Computed values

crystal; symmetry; case; theory; volume [Å³ per atom]; measured
triclinic ordered PbSn0.5Si1.5C3; P1; -; DFT-PBEsol; 13.9; -
trigonal ordered Si0.5Ge0.5C; P3m1; at 4 GPa; MS0; 10.9; -
PrPd2In; Fm-3m; -; SevenNet-l3i5 (machine-learned potential); 21.3; -
tetragonal Fe2B; I4/mcm; +1.2% biaxial strain in the (001) plane; SevenNet-0 (machine-learned potential); 9.1; unstrained Fe2B (I4/mcm): volume = 9.24 Å³/atom (diffraction)